First-principles data

Crystal & Symmetry & Theory & Bulk elastic modulus [GPa] & measured \\
\hline
wurtzite MgS & P63mc & r²SCAN & 60 & MgS (Fm-3m): bulk modulus 78.9 GPa (powder, high-pressure equation of state) \\
PtTe & R3̄m, no. 166 & r2SCAN+rVV10 & 68 & - \\
CsCu₂Ti₂Te₈ & Cm, no. 8 & r2SCAN+rVV10 & 30 & - \\
Cu₈Cd₃ZrSn₄Te₈Se₈ & Imm2, no. 44 & r2SCAN+rVV10 & 52 & - \\
LaNi2B2 & I4/mmm & r²SCAN & 124 & - \\
OsSe₂ & Pnnm, no. 58 & r²SCAN & 155 & - \\
NaLiBi & P6̄2m, no. 189 & r2SCAN+rVV10 & 28 & - \\
Hf2Zr8MnSb5 & I422 & r²SCAN & 117 & - \\
Ca₄PdCu₃ & Pmm2, no. 25 & r²SCAN & 43 & - \\
CaRh₂Si & P6₃/mmc, no. 194 & r²SCAN & 134 & - \\
TbNi₃Cu₂ & P6/mmm, no. 191 & r²SCAN & 153 & - \\
La3Bi2Te & Immm & r2SCAN+rVV10 & 56 & - \\